Calculated properties

bismuth oxide fluoride (space group No. 166) by HISS → calculated band gap 5.02 eV; vs lab value: BiOF (P4/nmm): band gap 3.6 eV (direct)
Sc3SnC2 (scandium tin carbide) (space group No. 194) by rMS-RPBEl → calculated band gap 0.00 eV
Ta2MoO6 (tantalum molybdenum oxide) (space group No. 162) by PBEsol+DMFT → calculated band gap 0.00 eV
CaIrO3-type aluminium oxide (space group No. 63), at 4.5 GPa by AM05 → calculated band gap 4.79 eV; vs lab value: Al2O3 (α (sapphire), R-3c) at ambient pressure: band gap 8.8 eV
Co4Pt5Cu intermetallic (space group No. 123) by HSE06 → calculated band gap 0.00 eV
α-nickel(II) molybdate (space group No. 12), (100) in-plane biaxial strain of +0.8% by HSE06 → calculated band gap 4.19 eV; vs lab value: unstrained NiMoO4 (C2/m): band gap 2.2 eV
TiAlN2 (space group P3m1) by r2SCAN+rVV10 → calculated band gap 0.00 eV
Y6ScInN8 (yttrium scandium indium nitride) (space group No. 10), -1.6% [100] uniaxial strain by GW (G0W0@PBEsol) → calculated band gap 1.11 eV
Hg2Be3Se3Te2 (space group No. 8), +1% [010] uniaxial strain by HSE06 → calculated band gap 1.38 eV
Ca2Ir4InGe3 (calcium iridium indium germanide) (space group No. 115), -3.6% strain along [001], no Poisson relaxation by HSE06 → calculated band gap 0.00 eV
Co2AgS4 (cobalt silver sulfide) (space group No. 227) by LDA → calculated band gap 0.00 eV
C2H6Zn (space group No. 14), at 1 GPa by HSE06+D3 → calculated band gap 5.57 eV
Sr2CaRuO6 (space group I4/m), -2.4% biaxial strain in the (001) plane by HSE12s (remark: doubtful) → calculated band gap 0.98 eV
calcium squarate (space group No. 141) by PBEsol+D3 → calculated band gap 3.90 eV
scheelite scandium orthovanadate, -2.4% [110] uniaxial strain by MS2 → calculated band gap 2.68 eV; vs lab value: unstrained ScVO4 (I41/amd): optical gap 3.49 eV (77 K, lowest band of the luminescence excitation spectrum)
H2Ca2O3 (space group No. 164), +0.8% [11-20] uniaxial strain by HSE06 → calculated band gap 5.62 eV
MgAg2HfSe4 (magnesium silver hafnium selenide) (space group No. 82) by HSE12s → calculated band gap 2.90 eV
PbCd2SSe2 (space group P3m1) by mBEEF → calculated band gap 0.51 eV
CdPb3S2SeTe (space group No. 107) by HSE06 → calculated band gap 0.00 eV
ZrIrAs (zirconium iridium arsenide) (space group No. 129) by OFR2 → calculated band gap 0.00 eV
C2H4O2SSe (space group No. 7), at 6 GPa by HSE06+D3(BJ) → calculated band gap 3.95 eV
CrV2WN4 (chromium vanadium tungsten nitride) (space group No. 187) by SOGGA → calculated band gap 0.00 eV
Ti4ZnRh (space group P4/nmm) by vdW-DF3-opt2 → calculated band gap 0.00 eV
Sr2ZrTiO6 (strontium zirconium titanium oxide) (space group No. 225) by HSE06 → calculated band gap 3.99 eV
C10O10Re2 (space group No. 15) by TASK → calculated band gap 3.55 eV
Al6Se5S (space group No. 156) by rev-vdW-DF2 → calculated band gap 1.18 eV
Ag4Zn2SnSiO8 (space group P1), -2.4% biaxial strain in the (100) plane, other dimensions held by GW (G0W0@r2SCAN) → calculated band gap 1.44 eV
Na4HgP2 (space group R-3m), -1.5% uniaxial strain along [0001] by LDA → calculated band gap 0.87 eV
HfZr2Se6 (hafnium zirconium selenide) (space group No. 163), (0001) in-plane biaxial strain of +1% by LDA → calculated band gap 0.32 eV
Hf2Fe2Ir4CoNi3Ga4 (space group No. 42) by PBEsol → calculated band gap 0.00 eV
CoPd5 (space group Cmmm) by r2SCAN → calculated band gap 0.00 eV
ScICl (space group P1), +0.75% biaxial strain in the (001) plane by SG4 → calculated band gap 0.00 eV